Crystal & Space group & observed & Functional & Result \\
\hline
Ba$_2$BiNpO$_6$ & C2/m, No. 12 & - & HSE06 & calculated smallest direct gap 3.04 eV \\
RbKAu$_2$Te$_2$ & Pmma, No. 51 & - & HSE06 & calculated smallest direct gap 1.39 eV \\
Tl$_2$Pt$_3$S$_4$ & Fmmm, No. 69 & - & HSE06 & calculated smallest direct gap 1.68 eV \\
Mg$_3$OsH$_6$ & P6$_3$/mmc, No. 194 & - & HSE06 & calculated smallest direct gap 1.48 eV \\
TlHg$_2$SbTe$_4$ & C2, No. 5 & - & HSE06 & calculated smallest direct gap 0.66 eV \\
CsGaSe$_3$ & P2$_1$/c, No. 14 & band gap = 2.17 eV (monoclinic, one-dimensional chains with diselenide units, powder, UV/vis diffuse reflectance) & PBE & calculated smallest direct gap 1.72 eV \\
KNaO & Fddd, No. 70 & - & r2SCAN & calculated smallest direct gap 2.29 eV \\
YCrO$_4$ & I4$_1$/amd, No. 141 & - & r²SCAN+U & calculated smallest direct gap 0.62 eV \\
rocksaline MgMoN$_2$ & - & - & HSE06 & calculated smallest direct gap 2.38 eV \\
Na$_2$ZrSiO$_5$ & P4/nmm, No. 129 & - & r2SCAN & calculated smallest direct gap 5.29 eV \\
GaGeTe & R-3m & - & HSE06 & calculated smallest direct gap 0.90 eV \\
VBO$_3$ & P$\bar{1}$, No. 2 & - & PBE & calculated smallest direct gap 0.27 eV \\
CsCuBr$_2$ & Cmcm, No. 63 & - & HSE06 & calculated smallest direct gap 3.55 eV \\
Cs$_2$WO$_2$F$_4$ & Cm, No. 8 & - & HSE06+D3 & calculated smallest direct gap 6.03 eV; ρ 5.50 g/cm3 \\
PbAl2O(BO3)2 & R32 & - & HSE06 & calculated smallest direct gap 6.07 eV; ρ 3.85 g/cm3; energy relative to the most stable decomposition products 26 meV per atom \\
KTaS$_5$ & C222$_1$, No. 20 & - & HSE06 & calculated smallest direct gap 1.14 eV \\